Computed values

With DD-r2SCANH, we obtain for BiVO4 [Cmcm] a calculated band gap of 3.71 eV.
With HSE06, we obtain for Ta7Ge [Pm-3] a formation energy from the elements of -0.17 eV per atom.
Calculations on CsOsBr6 [#166] with MACE-MPA-0 (machine-learned potential) (remark: without LO-TO splitting) yield a top zone-centre optical mode of 215 1/cm.
Calculations on Fe3PtCo4 [#123] with AM05 (remark: doubtful: it includes the strain energy of another functional's geometry) yield a formation energy from the elements of 0.00 eV per atom.
With PBEsol, we obtain for MgCdS2 [#164] a Hill-averaged shear modulus G_H of 28.18 GPa, an aggregate Young's modulus Y (VRH) of 75.61 GPa, an elastic modulus C11 of 123.0 GPa, an elastic modulus C12 of 59.53 GPa and an elastic modulus C13 of 47.19 GPa.
Calculations on ZrNbSe4 [P2/m] (-3% uniaxial strain along [001]) with HSE06 yield a calculated band gap of 0.00 eV.
With PBEsol, we obtain for UAgCu4 [#216] (remark: not the ground state) a formation energy from the elements of 0.13 eV per atom.
Calculations on potassium sodium niobate [#25] with MACE-MPA-0 (machine-learned potential) yield a formation energy from the elements of -2.58 eV per atom.
With TPSS, we obtain for zirconium disulfide [#166] a calculated E_g^dir of 1.623 eV.
With LDA, we obtain for Ga2Al2NSb3 [P3m1] (on the lattice of Ga2Al2NAs3) a density of states within about 0.2 eV of the Fermi energy of 0.153 states/eV per atom.
With rVV10, we obtain for body-centered cubic argon a mean atomic volume of 34.9 A^3/atom.
Calculations on tetragonal indium monotelluride ((100) biaxial strain, ε = -2.4%) with LDA yield a total energy per atom referenced to zero strain of 7.435 meV per atom and an average in-plane stress (tensile positive) of -1.749 GPa.
Calculations on LaRuPbSi [P21/m] with PBEsol yield a density of states within about 0.2 eV of the Fermi energy of 0.430 states/eV per atom.
Calculations on γ-TaNO (applied [100]–[010] shear of +1.5%) with CHGNet 0.3.0 (machine-learned potential) yield a total energy per atom referenced to zero strain of 0.307 meV per atom and a shear stress τ of 0.481 GPa.
Calculations on MnCoC2 [#6] with optPBE-vdW yield a magnetic moment per atom of 0.63 Bohr magnetons per atom.
Calculations on C9H7N3 [P-1] with r2SCAN yield a calculated band gap of 2.09 eV.
Calculations on C28H26Sn2 [#2] with HSE06+D3 yield a calculated E_g^dir of 1.555 eV.
Calculations on Pt10CuNi [#10] with optB86b-vdW yield a density of states within about 0.4 eV of the Fermi energy of 1.113 states/eV per atom, a spin polarization ratio near the Fermi energy of -7.61 % and a largest local magnetic moment (spin contribution) of 0.709 Bohr magnetons.
Calculations on Rb2Au6SnSi [R3m] with WC yield a density of states within about 0.2 eV of the Fermi energy of 0.167 states/eV per atom.
With PBEsol, we obtain for Sc2PdAuGa4 [#38] a formation energy from the elements of -0.72 eV per atom.
With PBEsol, we obtain for Mg2CdZnSe4 [Cm] a calculated E_g^dir of 1.380 eV.
Calculations on SnGeSi2O8 [Pm] with LAK (remark: doubtful: it includes the strain energy of another functional's geometry) yield a formation energy from the elements of -2.28 eV per atom.
Calculations on Nb5MoCo4 [#123] ((001) biaxial strain, ε = -1.5%) with PBEsol yield a density of states within about 0.2 eV of the Fermi energy of 1.207 states/eV per atom, a total energy per atom referenced to zero strain of 8.692 meV per atom and an average in-plane stress (tensile positive) of -5.623 GPa.
Calculations on A15 V3Pt (-3% uniaxial strain parallel to [111]) with PBEsol yield a mean atomic volume of 13.4 A^3/atom. In the lab, unstrained V3Pt (Pm-3n) shows a volume of 13.95 Å³/atom (diffraction).